According to DFT (PBE), hcp Tc (P63/mmc) has an atomic volume of 14 Å³ per atom. Experiment gives it a volume of 14.30 Å³/atom (diffraction). According to DFT (PBEsol), monoclinic yttrium scandium indium nitride Y2ScInN4 (No. 10) (-1.6% biaxial strain in the (001) plane) has a lowest optical phonon frequency at Γ (imaginary shown as negative) of 106.4 cm⁻¹.